{"formula": "hexagonal close-packed Ni", "xc": "DFT-PBE", "average volume per atom [Å³/atom]": 10.8, "lab value": "Ni (Fm-3m): volume = 10.94 Å³/atom (diffraction)"}
{"formula": "Ba2SrPbTi4O12", "sg": "Cm, monoclinic", "xc": "DFT-PBE", "remark": "doubtful", "directionally averaged hole effective mass (harmonic mean) [m_e]": 1.407}
{"formula": "(11-20)-oriented Zn2SSe surface", "sg": "R3m, rhombohedral", "case": "5.8 Å thick film", "xc": "PBE+D3(BJ)", "remark": "doubtful: it includes the strain energy of another functional's geometry", "γ_surf [J/m2]": 0.63}
{"formula": "Cd4Te3Se", "sg": "R3m, rhombohedral", "case": "neutral Te vacancy (V(Te)), referenced to the elemental phases, 32 atoms per supercell, biaxial ε∥ = -3% in (111)", "xc": "DFT-r2SCAN", "remark": "doubtful: it includes the strain energy of another functional's geometry", "formation enthalpy [eV]": 1.31}